Calculations on GaInAl2O6 [P-3m1, trigonal] (+2.25% strain along the [0001] axis, no transverse cell relaxation) with PBE0@PBE yield a calculated band gap E_g of 5.16 eV.

Calculations on LiGaSe2 [I-42d] with PBEsol+D3 yield a calculated band gap E_g of 2.15 eV. Experiment gives it a band gap of 3.4 eV (powder, optical band gap).

Calculations on demicheleite-(Cl) (BiSCl) [Pnma] (+4.5% uniaxial strain along [001]) with GLLB-SC yield a calculated band gap E_g of 3.23 eV. In the lab, unstrained BiSCl (Pnma) shows a band gap of 1.89 eV (experimental value quoted from Springer Materials).

Calculations on Sn2CSe6 [C222, orthorhombic] (under 1.5 GPa pressure) with PBE+D3(BJ) yield a calculated band gap E_g of 0.00 eV.

Calculations on Al3GaMg2O8 [C2/m, monoclinic] with PBEsol+D3 yield a calculated band gap E_g of 3.69 eV.

With r2SCAN+rVV10, we obtain for BN [Fmm2, orthorhombic] (-3% strain along the [010] axis, no transverse cell relaxation) a calculated band gap E_g of 3.66 eV. As measured, unstrained BN (hexagonal, P63/mmc) has a band gap of 5.9 eV (direct).

Calculations on GaInN2 [P-4m2, tetragonal] with GW (G0W0@PBE) yield a calculated band gap E_g of 0.92 eV. As measured, In0.5Ga0.5N (alloy, wurtzite, P63mc) has a band gap of 1.75 eV (film, 295 K, optical absorption).

With GGA-PBEsol, we obtain for Zn5SeTe4 [R3m, rhombohedral] a calculated band gap E_g of 0.68 eV.

With r²SCAN, we obtain for hexagonal ZnTe [P6_3mc, hexagonal] a calculated band gap E_g of 1.95 eV. Experimentally, ZnTe (P63mc) has a band gap of 2.3 eV (nanostructure, micro-photoluminescence of single nanowires at room temperature).

Calculations on AsInS2Te [Imm2, orthorhombic] (with the lattice vectors of SbInS2Te) with GGA-PBEsol yield a calculated band gap E_g of 0.29 eV.

Calculations on Cd4HgS5 [Imm2] (+3% biaxial strain in the (001) plane, other dimensions held) with HSE06+D3(BJ) yield a calculated band gap E_g of 1.59 eV.

Calculations on AlGa3N4 [Cm, monoclinic] with GLLB-SC yield a calculated band gap E_g of 3.63 eV. In the lab, AlGa3N4 (alloy, P63mc) shows a band gap of 3.95 eV (film, 106 nm, 300 K, spectroscopic ellipsometry).

With GGA-PBEsol, we obtain for Pb2OSe [P-4m2, tetragonal] (with the lattice vectors of Pb2OS) a calculated band gap E_g of 0.00 eV.

With GW (G0W0@PBEsol), we obtain for Li2ClBr [P3m1] (+1% biaxial strain in the (0001) plane) a calculated band gap E_g of 7.76 eV.

Calculations on ZnMnS2 [Cm, monoclinic] (under biaxial strain of +0.5% in the (001) plane) with HSE yield a calculated band gap E_g of 2.99 eV.

With GGA-PBEsol, we obtain for GeSi2 [I-4m2, tetragonal] a calculated band gap E_g of 0.42 eV.

With GGA-PBEsol, we obtain for LiBSeTe [Pmm2] (on the lattice of LiBSTe) a calculated band gap E_g of 0.00 eV.

Calculations on RuGe [Pm-3m, cubic] (uniaxial strain ε = -2.4% along [001]) with GGA-PBEsol yield a calculated band gap E_g of 0.00 eV. Experimentally, unstrained RuGe (B20 cubic, P213) has a band gap of 0.15 eV (ceramic, electrical resistivity).

With GGA-PBE, we obtain for Tl3Zn3Nd2 [Pmmm, orthorhombic] (under biaxial strain of -0.8% in the (010) plane) a calculated band gap E_g of 0.00 eV.

With PBE+D3(BJ), we obtain for Mo2Se3Te [P3m1, trigonal] (uniaxial strain ε = +2.4% along [11-20]) a calculated band gap E_g of 0.54 eV. Measurements on Mo2Se3Te (alloy, P63/mmc) find an optical gap of 1.42 eV (1 layer, photoluminescence peak).

Calculations on CoWSi [Pnma, orthorhombic] with LAK yield a calculated band gap E_g of 0.00 eV.

With GW (G0W0@PBE), we obtain for antifluorite K2Te (shear strain of +5.4% between the [001] and [110] directions) a calculated band gap E_g of 3.58 eV.

With HSE, we obtain for rutile FeF2 [P4_2/mnm, tetragonal] (under biaxial strain of +1% in the (001) plane) a calculated band gap E_g of 3.70 eV.

Calculations on FeB-type NiY (under biaxial strain of -0.8% in the (001) plane) with GGA-PBE yield a calculated band gap E_g of 0.00 eV.

Calculations on Li2HfWO6 [C2] (+1.6% uniaxial strain along [001]) with HSE06@PBE yield a calculated band gap E_g of 5.31 eV.

Calculations on fluorite SiO2 with LAK yield a calculated band gap E_g of 2.57 eV. When SiO2 (amorphous, fused silica) is measured, the band gap is 9.0 eV (298 K).

With GGA-PBE, we obtain for Ir2Nb [P6_422, hexagonal] (under 4.5 GPa pressure) a calculated band gap E_g of 0.00 eV.

Calculations on Al3NO3 [R-3m] with HSE06@PBE yield a calculated band gap E_g of 5.57 eV.

Calculations on AlBNSb [P3m1, trigonal] (with the lattice vectors of AlBNAs) with r2SCAN+rVV10 yield a calculated band gap E_g of 0.00 eV.

With GFN1-xTB (tight binding), we obtain for GeSi3C6 [Cm, monoclinic] (under biaxial strain of -2% in the (001) plane) (remark: doubtful: it relaxed to a cell whose proportions differ from the given one's by over 8%) a calculated band gap E_g of 0.00 eV.

With HSE06@PBE, we obtain for AlGa2SbAs2 [I-4m2, tetragonal] a calculated band gap E_g of 0.75 eV.

With GLLB-SC, we obtain for PbHgSSe [R3m] (at 1 GPa) a calculated band gap E_g of 1.06 eV.